Within PBE+D3(BJ), AsNbSe2Te2 (P-6m2) is found to have an energy of formation of -0.34 eV/atom.
Within r2SCAN+rVV10, ordered Cd0.5Hg0.5S (R3m) is found to have an energy of formation of -0.37 eV/atom.
Within optB86b-vdW, IrNiSi4 (R-3m) (remark: doubtful: it includes the strain energy of another functional's geometry) is found to have an energy of formation of -0.39 eV/atom.
Sn4AsF4Cl (Cm) was studied in LDA (remark: doubtful: it includes the strain energy of another functional's geometry), where its energy of formation equals -1.48 eV/atom.
Within r2SCAN, ferrous sulphate (Cmcm) (remark: doubtful: it includes the strain energy of another functional's geometry) is found to have an energy of formation of -1.47 eV/atom. Experimentally, FeSO4 (Cmcm) has a formation enthalpy of -932 kJ/mol (powder, 298.15 K, enthalpy of solution).
Within PBE, ScPb2NbO6 (Pmm2) (remark: doubtful: it includes the strain energy of another functional's geometry) is found to have an energy of formation of -2.29 eV/atom.
silicon(IV) selenide (Pa-3) was studied in PBEsol+D3, where its energy of formation equals -0.10 eV/atom. Measurements on SiSe2 (phase not stated) find a formation enthalpy of -177.6 kJ/mol (single crystal, 298.15 K, fluorine combustion calorimetry).
Within optB88-vdW, RuIr (P-6m2) (remark: doubtful: it includes the strain energy of another functional's geometry) is found to have an energy of formation of -0.02 eV/atom.
Li2PbSnS5 (P3m1) was studied in LDA, where its energy of formation equals -0.65 eV/atom.
W3GeSi5 (Fmm2) was studied in r2SCAN (remark: doubtful: it includes the strain energy of another functional's geometry), where its energy of formation equals -0.22 eV/atom.
Within MACE-MPA-0 (machine-learned potential), NdAuPb (P63mc) is found to have an energy of formation of -0.66 eV/atom.
Within AM05, In5AlSb6 (Cm) (remark: doubtful: it includes the strain energy of another functional's geometry) is found to have an energy of formation of -0.09 eV/atom.